crystal  symmetry  system  experiment  theory  remark  result
cubic LuIn3  Pm-3m, #221  -  -  DFT-PBE  doubtful  mean density of states in a window of roughly ±0.2 eV centred on EF 0.415 states/eV per atom
Sn5MgSe6  P4mm  -  -  r2SCAN+rVV10  -  average volume per atom 27.7 Å³ per atom
CsCl-type ThSb  -  -  ThSb (Fm-3m): volume = 31.52 Å³/atom (diffraction)  PBEsol+SOC  -  average volume per atom 27.6 Å³ per atom
orthorhombic BiNbO4  Cmmm, #65  -  -  DFT-PBE  -  hole effective mass (harmonic mean over directions) 0.382 m_e
AuNiO2  P-4m2  +3.6% uniaxial strain along [110]  -  DFT-PBEsol  -  mean ε_trans -1.472 %
monoclinic ordered Ge0.25Si0.75  C2, #5  -  -  DFT-PBEsol  -  average volume per atom 21.9 Å³ per atom
Pb2NbZrO6  P4/mmm  -  -  DFT-PBEsol  -  density ρ 8.417 g cm⁻³; average nearest-neighbor distance ⟨dNN⟩ 2.198 Å; a 4.091 Å; cell length c 8.188 Å; average distance from the Nb site to its 6 nearest neighbors 2.028 Å
tetragonal Ba2La2MnO6  I4/mmm, #139  under uniaxial strain of -1% in the [110] direction  -  DFT-PBEsol  -  mean ε_trans 0.369 %
trigonal ordered Sn0.5Ge0.25Si0.25  P3m1, #156  -  -  DFT-PBE  -  enthalpy of formation 0.10 eV/atom
monoclinic ZnP4  P21/c, #14  -  -  DFT-r2SCAN  -  bulk modulus 67 GPa
TaS2  -  freestanding sheet, biaxial in-plane strain ε = +3%  -  DFT-PBEsol  -  average nearest-neighbor distance ⟨dNN⟩ 2.479 Å; thickness t measured between outermost atomic centres 2.985 Å; shortest Ta nearest-neighbour distance 2.479 Å; longest Ta bond length in the first coordination shell 2.479 Å
α-Si3N4  P31c, #159  +1.6% axial strain along [0001] at fixed cross-section  Si3N4 (amorphous): electron mass = 0.5 m_e (film, approximate value)  DFT-PBEsol  -  me* 0.73 m_e